First-principles data

Na2O4Os (P-62m, no. 189), -3.6% biaxial (0001) strain at constant perpendicular cell length by MACE-MPA-0 (machine-learned potential) => total energy per atom referenced to zero strain 14.47 meV/atom, mean in-plane normal stress in the tension-positive convention -5.575 GPa
C2CsLuO6 (C2/c, no. 15), P = 20 GPa by DFT-PBE => calculated energy band gap 4.7 eV
Si7C (P-43m), +1.6% biaxial strain in the (111) plane, other dimensions held by PET-OMat-S (machine-learned potential) => total energy per atom referenced to zero strain 7.031 meV/atom, mean in-plane normal stress in the tension-positive convention 3.893 GPa
FPb2ScTe3 (I4mm, no. 107), P = 3 GPa by DFT-PBE => mean atomic volume 31 Å³ per atom
Be2CdHgTe4 (P3m1, no. 156) by PET-OMat-S (machine-learned potential) => lowest optical phonon frequency at Γ (imaginary shown as negative) 22.37 1/cm
CdSe2Sn (P4mm, no. 99), lattice fixed to that of CdSnS2 by DFT (LDA) => electronic DOS in a window of about ±0.2 eV centered on the Fermi energy 0.333 states/eV per atom, average Fermi velocity 4.132 10⁵ m/s
LuYAl2O6 (R32) by SCAN => hole conductivity effective mass (directional harmonic mean) 0.907 m₀
SSeSn (R3m, no. 160) by PBE+D3(BJ) => E_form -0.2 eV per atom
BrNTi2 (Pmm2, no. 25), +1.5% biaxial (001) strain at constant perpendicular cell length by DFT-PBE => electronic DOS in a window of about ±0.2 eV centered on the Fermi energy 0.598 states/eV per atom, average Fermi velocity 2.136 10⁵ m/s, total energy per atom referenced to zero strain 5.902 meV/atom, mean in-plane normal stress in the tension-positive convention 4.405 GPa
GeO4Sn3 (C2/m, no. 12), P = 6 GPa by rev-vdW-DF2 (remark: doubtful) => hole conductivity effective mass (directional harmonic mean) 1.459 m₀
Cu5Pt (P2/m, no. 10) by DFT-PBE => E_form -0.1 eV per atom
CHf3N3V (I4mm, no. 107), under biaxial strain of +0.5% in the (001) plane by DFT-PBE (remark: doubtful) => lattice parameter a 4.510 Å, lattice constant c 8.969 Å, ρ 11.66 g/cm³, average nearest-neighbor distance 2.187 Å, minimum first-shell coordination distance d_min of V 2.074 Å, longest V bond length in the first coordination shell 2.420 Å
MoO6Te, atomically thin sheet by DFT-PBEsol => lowest optical phonon frequency at Γ (imaginary shown as negative) 77.21 1/cm
CdMgSSe (P3m1), +0.5% uniaxial strain along [1-100] by hybrid DFT (HSE06) => calculated energy band gap 2.2 eV
Ga5AlN6 (P3m1), -1.2% biaxial strain in the (10-10) plane by DFT-PBE => lowest optical phonon frequency at Γ (imaginary shown as negative) 77.06 1/cm, mean electronic dielectric constant ε_∞ 5.636, long-wavelength refractive index n_∞ averaged over polarisation directions 2.374
As2In4PSb (Pmm2, no. 25) by DFT-PBEsol => mean atomic volume 29 Å³ per atom
wolframite-type O4WZn, [100] axis strained uniaxially by -1.5% by DFT-PBEsol => lowest optical phonon frequency at Γ (imaginary shown as negative) 91.79 1/cm, mean electronic dielectric constant ε_∞ 5.491, long-wavelength refractive index n_∞ averaged over polarisation directions 2.343; vs observed: unstrained O4WZn (P2/c): refractive index 2.2
α′-NaO5V2 by LAK => max. atomic spin moment m_s 0.587 Bohr magnetons
MoS2Se6W3 (P3m1, no. 156) by r2SCAN+rVV10 => calculated direct band gap 1.344 eV
Cu2NiPt (C2/m, no. 12), under biaxial strain of -1.5% in the (010) plane by EAM (force field) => mean atomic volume 12 Å³ per atom
BrI2PbRb (Pmmm, no. 47), P = 6 GPa by PBEsol+D3(BJ) => hole conductivity effective mass (directional harmonic mean) 0.192 m₀
AlN3Sc2 (Immm, no. 71) by PET-OMAD-S+D3(BJ) (machine-learned potential) => total energy minus that of the C2/m configuration in which 44% of pairs are unlike 20.95 meV/atom
AlCuNiTi (P4mm, no. 99) by EAM (force field) (remark: doubtful: it relaxed to a cell whose proportions differ from the given one's by over 8%) => lowest optical phonon frequency at Γ (imaginary shown as negative) 121.8 1/cm
TiO2(B) (C2/m), -2% biaxial strain in the (001) plane by GFN1-xTB (tight binding) => mean atomic volume 10 Å³ per atom; vs observed: unstrained TiO2 (P42/mnm): volume 10.41 Å³/atom (diffraction)